DFT results

Compound, Space group, System, Method, Result, lab value
2H-ZnS, -, +2% biaxial strain in the (0001) plane, PET-OMat-S (machine-learned potential), average lattice thermal conductivity at 300 K 22.91 W/m-K; κ_ph(300 K) perpendicular to the c axis 22.39 W/m-K; c-axis component of the lattice thermal conductivity tensor at 300 K 23.95 W/m-K; directionally averaged lattice thermal conductivity at 300 K without isotope scattering 24.09 W/m-K, "unstrained ZnS (cubic, F-43m): thermal conductivity 0.27 W/(cm K) (300 K); unstrained ZnS (wurtzite, P63mc): thermal conductivity 27 W/(m K) (in the basal plane); unstrained ZnS (zincblende, F-43m): thermal conductivity 26.4 W/(m K) (273 K, natural mineral)"
LiF, Fm-3m, +1% uniaxial strain along [001], PET-MAD-S 1.6 (machine-learned potential), average lattice thermal conductivity at 300 K 12.82 W/m-K; κ_ph(300 K) perpendicular to the c axis 13.12 W/m-K; c-axis component of the lattice thermal conductivity tensor at 300 K 12.21 W/m-K; directionally averaged lattice thermal conductivity at 300 K without isotope scattering 12.90 W/m-K, "unstrained LiF (Fm-3m): thermal conductivity 11.3 W/(m K) (300 K), thermal conductivity 17.6 W/(m K) (300 K), thermal conductivity 14.2 W/(m K) (295 K, experimental value quoted from Sirdeshmukh's Alkali Halides handbook)"
CaMgS2, P4/mmm, -, PBEsol, average lattice thermal conductivity at 300 K 5.334 W/m-K; κ_ph(300 K) perpendicular to the c axis 5.545 W/m-K; c-axis component of the lattice thermal conductivity tensor at 300 K 4.912 W/m-K; directionally averaged lattice thermal conductivity at 300 K without isotope scattering 5.396 W/m-K, -
magnesite (MgCO3), R-3c, -0.8% biaxial strain in the (10-10) plane, PET-MAD-S 1.6 (machine-learned potential), average lattice thermal conductivity at 300 K 17.47 W/m-K; κ_ph(300 K) perpendicular to the c axis 17.31 W/m-K; c-axis component of the lattice thermal conductivity tensor at 300 K 17.78 W/m-K; directionally averaged lattice thermal conductivity at 300 K without isotope scattering 17.89 W/m-K, "unstrained MgCO3 (magnesite, R-3c): thermal conductivity 5.83 W/(m K), thermal conductivity 5.83 W/(m K) (polycrystal, 298 K, average over crystal orientations), thermal conductivity 5.83 W/(m K) (polycrystal, 298 K)"
icosahedral boron arsenide (B6As), -, -, PET-OMat-S+D3(BJ) (machine-learned potential), average lattice thermal conductivity at 300 K 119.5 W/m-K; κ_ph(300 K) perpendicular to the c axis 127.3 W/m-K; c-axis component of the lattice thermal conductivity tensor at 300 K 103.8 W/m-K; directionally averaged lattice thermal conductivity at 300 K without isotope scattering 128.7 W/m-K, "thermal conductivity 1.2 W/(cm K) (single crystal, 298 K), thermal conductivity 1.2 W/(cm K) (boron carbide type, rhombohedral, 300 K, crystal orientation not reported), thermal conductivity 1.2 W/(cm K), or 120 W/(m K) (rhombohedral)"
half-Heusler LiZnAs, F-43m, at 12 GPa, PET-MAD-S 1.6+D3(BJ) (machine-learned potential), average lattice thermal conductivity at 300 K 20.60 W/m-K; directionally averaged lattice thermal conductivity at 300 K without isotope scattering 21.29 W/m-K, -
rock-salt NaBr, Fm-3m, -, PBEsol, average lattice thermal conductivity at 300 K 2.943 W/m-K; directionally averaged lattice thermal conductivity at 300 K without isotope scattering 2.959 W/m-K, thermal conductivity 2.38 W/(m K) (298 K)
Al2AsP, P-4m2, 1 + 1 superlattice, PET-OMat-S+D3(BJ) (machine-learned potential), average lattice thermal conductivity at 300 K 53.92 W/m-K; κ_ph(300 K) perpendicular to the c axis 56.39 W/m-K; c-axis component of the lattice thermal conductivity tensor at 300 K 48.98 W/m-K; directionally averaged lattice thermal conductivity at 300 K without isotope scattering 53.92 W/m-K, -
ScCuS2, P3m1, -0.8% uniaxial strain along [0001], PET-OMat-S+D3(BJ) (machine-learned potential), average lattice thermal conductivity at 300 K 5.221 W/m-K; κ_ph(300 K) perpendicular to the c axis 5.863 W/m-K; c-axis component of the lattice thermal conductivity tensor at 300 K 3.936 W/m-K; directionally averaged lattice thermal conductivity at 300 K without isotope scattering 5.249 W/m-K, -
ScIn3N4, P3m1, -, PET-OMAD-S (machine-learned potential), average lattice thermal conductivity at 300 K 54.36 W/m-K; κ_ph(300 K) perpendicular to the c axis 65.01 W/m-K; c-axis component of the lattice thermal conductivity tensor at 300 K 33.06 W/m-K; directionally averaged lattice thermal conductivity at 300 K without isotope scattering 54.66 W/m-K, -
hafnon (HfSiO4), -, -, PET-OMat-S (machine-learned potential), average lattice thermal conductivity at 300 K 16.34 W/m-K; κ_ph(300 K) perpendicular to the c axis 14.87 W/m-K; c-axis component of the lattice thermal conductivity tensor at 300 K 19.29 W/m-K; directionally averaged lattice thermal conductivity at 300 K without isotope scattering 16.45 W/m-K, "thermal conductivity 13.3 W/(m K) (polycrystal, 97.6% dense, 303 K, laser flash and hot disk), thermal conductivity 11 W/(m K) (polycrystal, 295 K)"
cubic BAs, F-43m, -, PBEsol, average lattice thermal conductivity at 300 K 1172 W/m-K; directionally averaged lattice thermal conductivity at 300 K without isotope scattering 1338 W/m-K, "thermal conductivity 1180 W/(m K) (zincblende, single crystal, 298 K, isotopically pure 11B, highest of many spots, time-domain thermoreflectance)"